First-principles data

| formula | case | method | calculated band gap [eV] | experiment |
|---|---|---|---|---|
| tetradymite-type Sb2SeTe2 | 2D sheet, 3-layer slab | HSE06 | 0.46 | bulk Sb2SeTe2 (R-3m): band gap 0.34 eV (296 K, optical transmission) |